compound; symmetry; case; theory; remark; calculated band gap [eV]; experimental value
cubic Sc3Ga5O12; Ia-3d, no. 230; -; DFT (r2SCAN); -; 4.23; -
monoclinic Ag8In7RhTe8Se8; C2, no. 5; -; hybrid DFT (HSE06); -; 0.66; -
triclinic HoBi7Zn16V8O48; P1, no. 1; -; hybrid DFT (HSE06); 4f levels left out; 4.06; -
orthorhombic ordered Mg0.75Cd0.25Se; Pmn21, no. 31; -; an optimally tuned hybrid with spin-orbit coupling; -; 3.86; -
triclinic Zn8Ti7GeN16; P1, no. 1; -; r2SCANh; -; 3.55; -
Ca4LuO(BO3)3; Cm; -; DFT (r2SCAN); -; 5.11; -
monoclinic Lu2GeO5; C2/c, no. 15; -; hybrid DFT (HSE06); -; 5.55; -
trigonal Nb10Ge6C; P-31m, no. 162; -; DFT (r2SCAN); -; 0.00; -
As; Fm-3m; no spin; DFT (r2SCAN); -; 0.00; As (Cmce): band gap 0.29 eV (quoted from a scanning tunnelling study)
ZnRuO4; P2/c; -; hybrid DFT (HSE06); -; 1.18; -
Cu2CdIn2Se5; Cm; -; r2SCANh; -; 0.49; -
ScRhO3; Pnma; -; hybrid DFT (HSE06); -; 2.88; -
rhombohedral Cs3Hg2MnCl9; R-3m, no. 166; -; hybrid DFT (HSE06); -; 2.20; -
orthorhombic AgTaO3; Cmcm; -; hybrid DFT (HSE06); -; 3.36; -
orthorhombic CuInS2 (copper indium sulfide); Pna21, no. 33; -; hybrid DFT (HSE06); -; 1.34; CuInS2 (chalcopyrite, I-42d): band gap 1.5 eV (298 K)
tetragonal ordered Mg0.4Cd0.2Zn0.4Se; I-4m2, no. 119; -; hybrid DFT (HSE06); -; 2.49; -
rhombohedral ZnInAsSe; R3m, no. 160; -; r2SCAN+rVV10; -; 0.60; -
trigonal Bi4CdSe7; P-3m1, no. 164; -; hybrid DFT (HSE06); -; 0.86; -
rhombohedral BiCuP2Se6; R-3, no. 148; -; DD-r2SCANH with spin-orbit coupling; -; 1.73; BiCuP2Se6 (P-31c): band gap 1.2 eV (powder, 295 K, diffuse reflectance)
Li24FeNb7O32; R3m; -; hybrid DFT (HSE06); -; 3.15; -
monoclinic Rb2CrS3; C2/c, no. 15; -; hybrid DFT (HSE06); -; 1.20; -
CoAl2O4; Fd-3m; -; r2SCANh; -; 4.07; CoAl2O4 (Fd-3m): band gap 3.9 eV (powder, nanostructure, diffuse reflectance)
Tl6Si2O7; P-3; -; DD-r2SCANH with spin-orbit coupling; -; 2.48; -
monoclinic CsDyW2O8; P2/c, no. 13; -; hybrid DFT (HSE06); 4f levels left out; 5.32; -